First-principles data

At the r2SCAN+D3(BJ) level, Ta₂Se [No. 129] shows a length of lattice vector a of 3.364 angstrom and a lattice parameter c of 9.906 angstrom. In experiments on it, a = 3.375, c = 9.832 Å (diffraction).
At the r2SCAN meta-GGA level, Mg substituting for Cd (site 4 of 4) in Cd2HgTe3 [P3m1] (1 in 12) shows a length of lattice vector a of 4.639 angstrom, a lattice parameter c of 22.69 angstrom, an average distance from the impurity site to the 4 nearest atoms of 2.803 angstrom and a per-atom volume change ΔV/V_0 of -0.209 %.